Calculated properties

Sc2AlIn2GaN6 (C2); LDA; mixing energy relative to Sc₂AlIn₃N₆ and Sc₂AlGa₃N₆ in the C2/m structure 18.61 meV per atom; hole effective mass m_h* harmonically averaged over directions 0.496 m0
L10 PtFe; PBEsol; a-axis length 2.690 Å; c-axis length 3.732 Å; D_calc 15.43 g/cm³; average nearest-neighbour interatomic distance 2.664 Å; minimum atomic pair distance r_min 2.664 Å; vs experimental value: a = 2.724, c = 3.72 Å (X-ray diffraction); PtFe (tetraferroplatinum, P4/mmm): density 15.07 g/cm³
(100)-oriented T′-lanthanum cuprate surface, 10.0-Å-thick slab; PBE; specific surface energy 0.92 J/m2
(010)-oriented GeSi₂N₄ surface (#11), 5.9-Å-thick slab; PBE+D3(BJ); E_vac − E_CBM 4.41 eV
Ti₂Ni₂SnSi (#31); PBE; enthalpy of formation -0.53 eV atom⁻¹
NbWS4 (Cm), sheet, 2 layers; PBEsol; calculated band gap 0.00 eV
CoNiGeSi (#26); LDA; DOS within ~0.2 eV of E_F 0.354 states/eV per atom
NbWS₂Te₂ (#187); r²SCAN+rVV10; a-axis length 3.331 Å; c-axis length 13.74 Å
Ti₈C₅ (#166), point defect N_C (site 2 of 3), 1 of 10 replaced; SevenNet-l3i5 (machine-learned potential); substitution energy -1.48 eV
YSc₃InN₅ (#107), point defect C_N (next to 2 Sc and 4 Y), 1 of 25 replaced; PET-OMat-S+D3(BJ) (machine-learned potential); substitution energy 4.19 eV
(010)-oriented InGa₂Al₃As₆ surface (#8), 18.3-Å-thick slab; WC (remark: doubtful: it includes the strain energy of another functional's geometry); specific surface energy 0.77 J/m2
(110)-oriented chalcopyrite lithium indium diselenide surface, 8.4-Å-thick slab; HSE06@PBE; VBM depth below vacuum 6.63 eV
(311)-oriented diamond-cubic germanium surface (#227), H-terminated 3.5 Å slab; PBE; calculated band gap 2.41 eV
MnZnS₂ (#123); PET-OMat-S (machine-learned potential); highest Γ-point phonon frequency of the simulation cell 260.4 cm⁻¹; mixing energy relative to MnS and ZnS in the Fm3̄m structure -3.339 meV per atom
magnesium oxide (MgO) (#225), (110) surface, 22.3-Å-thick slab; r2SCAN; specific surface energy 2.48 J/m2; vs experimental value: MgO (Fm-3m): mean surface energy 1.15 J/m² (surface enthalpy, heat of solution)
A15 Nb₃Si; PBE; a-axis length 5.110 Å; vs experimental value: a = 5.091 Å (X-ray diffraction)
Ba₃Sr₂CdO₆ (#47); PBEsol; effective mass of electrons 0.40 m0
HgBa₂CuO₄ (#123); PET-OMat-S (machine-learned potential); atomic volume 19.0 Å^3/atom
silver (Ag) (#225); r2SCAN; a-axis length 4.103 Å; vs experimental value: a = 4.09 Å (fcc, in calcined multiphase oxide composite powder, XRD Rietveld refinement)
HfNbCN (#187), point defect V_Hf⁰, 32-site supercell, all Δμ = 0 relative to the elemental phases; MACE-MPA-0 (machine-learned potential); formation energy E_f 4.70 eV
(112̄0)-oriented PbSnSeTe surface (#160), 8.8-Å-thick slab; SCAN; VBM depth below vacuum 4.72 eV
SnGe7SSe7 (Pm), neutral Se vacancy (site 4 of 7), 32-atom cell, from the pure elements; LDA (remark: doubtful: it includes the strain energy of another functional's geometry); formation energy E_f 1.57 eV
ScAlP2 (P3m1); PBEsol; c13 61.03 GPa; c33 102.2 GPa; c44 8.42 GPa; ν_H 0.405
SnGeSi4 (Imm2), (100) surface, 6.0 Å film, hydrogen-capped; MS2; E_vac − E_CBM 3.34 eV
beryllium chloride (BeCl₂) (#164), 2D slab, 4 ML; PBE+D3(BJ); VBM depth below vacuum 7.57 eV
LiNa₂AgO₂ (#15); PBE; D_calc 3.490 g/cm³; average nearest-neighbour interatomic distance 2.123 Å; a-axis length 11.56 Å; cell length b 6.063 Å; c-axis length 5.737 Å; cell angle beta (conventional cell) 114.1 °
3R-molybdenum diselenide (#160), 2D slab, 1 monolayer; HSE06@PBE; VBM depth below vacuum 5.44 eV
beta-tin-type InSb (I-4m2), Sn substituting for Sb, under -0.8% of biaxial strain in the (001) plane, 25% Sn; PBEsol; a-axis length 5.763 Å; c-axis length 3.196 Å; average distance from the impurity site to the 6 nearest atoms 3.060 Å; ΔV/V (per-atom volumes) 0.574 %
(112̄0)-oriented AlB2-type CaGa₂ surface, 6.5-Å-thick slab; r2SCAN; DOS within ~0.2 eV of E_F 0.966 states/eV per atom
LuTaO4 (P2/c); PBE; calculated lowest direct bandgap 4.549 eV
orthorhombic germanium selenide, 2D slab, 2 ML; HSE06@PBE; calculated band gap 1.45 eV; vs experimental value: GeSe (Pnma): band gap 1.26 eV (nanostructure, 4 layers, diffuse reflectance)
(110)-oriented RuGe surface (#221), 17.0-Å-thick slab; HSE06; calculated band gap 0.00 eV; vs experimental value: bulk RuGe (B20 cubic, P213): band gap 0.15 eV (ceramic, electrical resistivity)